Calculated properties

According to r2SCAN, LiNbO3-type zinc metatitanate (space group R3c, No. 161) ((0001)-plane biaxial strain: -3%) has a mean atomic volume of 9.9 Å³ per atom. At the r2SCAN+rVV10 level, TaZrSi (space group I4/mmm, No. 139) shows a mean atomic volume of 17.5 Å³ per atom. At the SCAN level, Mg2Zn2S3Te (space group P3m1) (at 4 GPa) (remark: doubtful: the cell isn't fully relaxed) shows a mean atomic volume of 21.8 Å³ per atom. According to r2SCAN, Ba4CaS5 (space group R-3m, No. 166) has a mean atomic volume of 31.0 Å³ per atom. In experiments on ZnO (P63mc), the volume is 11.90 Å³/atom (298 K, diffraction). At the PBEsol level, zinc monoxide (space group R3m, No. 160) shows a mean atomic volume of 11.8 Å³ per atom. According to PBEsol, HgZn4S5 (space group I-4m2, No. 119) has a mean atomic volume of 20.3 Å³ per atom. As measured, Bi2TeSe2 (R-3m) has a volume of 29.43 Å³/atom (diffraction). According to BEEF-vdW, Bi2TeSe2 (space group C2/m, No. 12) has a mean atomic volume of 33.8 Å³ per atom. According to AM05, SrPb2Se3 (space group P-3m1, No. 164) has a mean atomic volume of 29.7 Å³ per atom. According to PBEsol, Sc3In4Si2 (space group P-62m, No. 189) has a mean atomic volume of 20.5 Å³ per atom. At the PBEsol level, TaW2Mo (space group Imm2, No. 44) shows a mean atomic volume of 16.0 Å³ per atom. According to rMS-RPBEl, TiSiC2 (space group P63mc, No. 186) ((10-10)-plane biaxial strain: -1.5%) has a mean atomic volume of 11.6 Å³ per atom. Experimentally, GaS (P63/mmc) has a volume of 21.57 Å³/atom (diffraction). At the PET-MAD-S 1.6+D3(BJ) (machine-learned potential) level, hexagonal gallium monosulfide shows a mean atomic volume of 21.3 Å³ per atom. According to r2SCAN+rVV10, WTaC2 (space group P-3m1) has a mean atomic volume of 10.7 Å³ per atom. According to r2SCAN, LaIrH6 (space group R-3m, No. 166) has a mean atomic volume of 9.4 Å³ per atom. At the PBEsol level, NaK2AgO2 (space group I4/mmm, No. 139) shows a mean atomic volume of 20.9 Å³ per atom. According to OFR2, Na2CdSnS4 (space group I-4, No. 82) has a mean atomic volume of 25.8 Å³ per atom. According to MACE-MPA-0 (machine-learned potential), Pb3CdS2Se2 (space group R-3m, No. 166) has a mean atomic volume of 26.8 Å³ per atom. At the r2SCAN-L level, ZnNbPt2 (space group P4/mmm) shows a mean atomic volume of 15.5 Å³ per atom. At the r2SCAN level, LaEuPd6Au4 (space group Immm, No. 71) shows a mean atomic volume of 19.4 Å³ per atom. At the HSE06 level, Ga7P5Sb2 (space group R3m, No. 160) shows a mean atomic volume of 22.7 Å³ per atom. At the r2SCAN level, TaPtNi2 (space group I4/mmm, No. 139) shows a mean atomic volume of 13.3 Å³ per atom. At the BLYP level, MgIrCuGa (space group F-43m, No. 216) shows a mean atomic volume of 15.1 Å³ per atom. At the mBEEF level, BaZrCu (space group P4/nmm) shows a mean atomic volume of 27.9 Å³ per atom. At the r2SCAN level, AuAgF6 (space group R-3) shows a mean atomic volume of 16.9 Å³ per atom.